Calculated properties

Si2GeC (P-4m2); SevenNet-l3i5 (machine-learned potential); K0 108 GPa
MgHgZnTe3 (P3m1); HSE06@PBE; computed largest gap near EF 1.249 eV; computed occupied-unoccupied gap 1.249 eV
RuB2 (Pmmn), (100) surface, 7.1 Å film; DFT (LDA); mean density of states in a window of roughly ±0.2 eV centred on EF 0.316 states/eV per atom
(110)-oriented diamond cubic Si surface, 13.6 Å film, hydrogen-capped; DFT (LDA); computed Eg^dir 0.848 eV [experiment: bulk Si (Fd-3m): smallest direct gap 3.4 eV (298 K, at Γ)]
PtNiAl3 (P3m1); r²SCAN+rVV10; elastic stiffness constant C33 322.8 GPa; elastic stiffness constant C44 94.68 GPa; Poisson's ratio from the Hill-averaged bulk and shear moduli 0.261; polycrystalline longitudinal sound velocity 6.045 km/s; transverse acoustic velocity vT in polycrystalline form 3.439 km/s; Debye characteristic temperature from elastic data 464.7 K
(100)-oriented B3NP2 surface (Imm2), 7.5 Å film; DFT-r2SCAN; computed bandgap 1.24 eV
(11-20)-oriented NaBiS2 surface (R-3m), 8.0 Å film; DFT-PBEsol; computed bandgap 1.78 eV [experiment: NaBiS2 (alloy, Fm-3m): band gap 1.4 eV (nanostructure, optical absorption)]
(110)-oriented PdFe3 surface (Fm-3m), 4.1 Å film; DFT-PBEsol; mean nearest-neighbour distance 2.424 angstrom; slab thickness between the outermost nuclei 2.238 angstrom; minimum interatomic distance 2.391 angstrom
Nb4AsP3 (Cm), neutral vacant Nb site (site 2 of 4), 24-atom cell, from the pure elements; DFT-PBE; formation energy E_f 4.23 eV
MgCdZn2O4 (P3m1); PBE+D3; reciprocal of the direction-averaged inverse hole effective mass 0.751 mₑ
Li3PS4 (I-42m); PBE0@PBE; computed Eg^dir 4.791 eV
InGa2N3 (P3m1), Ge substituting for In (site 1 of 2), 1 in 6; DFT (LDA); cell parameter a 3.233 angstrom; unit cell dimension c 16.05 angstrom; mean distance between the dopant and its 4 nearest neighbours 1.851 angstrom; relative change in mean atomic volume -1.853 %
Sc4In3N7 (C2/m), neutral vacant Sc site (site 1 of 2), 42-atom cell, from the pure elements; DFT-PBEsol (remark: doubtful); formation energy E_f 9.24 eV
(010)-oriented TiSi surface (Cmmm), 8.2 Å film; PET-OMat-S (machine-learned potential); γ_surf 1.03 J/m2
FeSi, (10-10) film, about 7 Å thick, with Ge for the outermost Si; DFT-PBE; mean nearest-neighbour distance 2.362 angstrom; vertical height h between the lowest and highest atoms 6.788 angstrom; distance from a substituent to the closest unsubstituted atom of the slab 2.453 angstrom
alpha-Mg3Bi2 (P-3m1), (11-20) surface, 9.3 Å film; DFT-PBEsol; computed bandgap 0.00 eV [experiment: Mg3Bi2 (amorphous): optical gap 0.15 eV (film, possibly lowered by composition fluctuations, optical measurements)]